DFT results

optPBE-vdW run on MgP3 in R-3m finished: density of states within about 0.2 eV of the Fermi level = 0.343 states/eV per atom
DFT-HSE06 run on Ga1 Hf2 Sb3 in P-4m2 finished: calculated band gap = 0.0 eV
TM run on δ′-dititanium nitride finished: formation energy = -1.4 eV per atom; vs experiment: Ti2N (P42/mnm): formation enthalpy -397.4 kJ/mol, or -1.373 eV/atom (handbook value quoted as experimental)
MACE-MPA-0 (machine-learned potential) run on InGa2BP4 in R3m finished: volume = 20 Å³ per atom
MACE-MPA-0 (machine-learned potential) run on Cu1 Mo6 Ru1 in Pm-3 (remark: without LO-TO splitting) finished: highest zone-center phonon = 183 cm⁻¹
DFT-PBEsol run on Co1 Cr3 Sn2 in P4mm finished: lattice constant a = 3.121 Å, lattice constant c = 8.787 Å, density = 8.775 g/cm³, mean distance to the nearest neighbour = 2.577 Å, mean distance from Co to its 4 nearest neighbours = 2.562 Å
DFT-PBEsol run on nickel metaphosphate in C2/m (remark: without LO-TO splitting) finished: highest zone-center phonon = 1213 cm⁻¹
BLYP run on Ba3 In1 O1 in Pm-3m finished: density of states within about 0.2 eV of the Fermi level = 1.005 states/eV per atom